Computed values

Formula; Space group; Case; Functional; Remark; Result; experiment
gallium arsenide; -; biaxially strained by -1% in the (110) plane; PBEsol on HSE06 bands+SOC; -; "spherically averaged electron mobility μn (300 K) 8866 cm2/V·s; electron mobility μn (avg. in strained plane, T = 300 K) 8870 cm2/V·s; electron mobility μ⊥ (perpendicular to the strained plane, T = 300 K) 8857 cm2/V·s; μh (300 K, directional average) 606.3 cm2/V·s; mean in-plane hole mobility at 300 K (plane of strain) 766.1 cm2/V·s; 300 K hole mobility in the direction normal to the strained plane 286.5 cm2/V·s"; "unstrained GaAs (F-43m): hole mobility 400 cm²/(V s) (300 K, handbook's upper value for pure samples); unstrained GaAs (zinc blende, F-43m): electron mobility 0.85 m²/(V s) (298 K)"
SrPdF6; No. 225; -; HSE06; without LO-TO splitting; highest phonon wavenumber at q = 0 (without LO–TO splitting) 634 cm⁻¹; -
Li5H4F; No. 12; -; HISS; -; volume 8.0 Å^3/atom; -
NbV3Au3; No. 183; -; PET-OMat-S (machine-learned potential); not the ground state; enthalpy of formation 0.23 eV per atom; -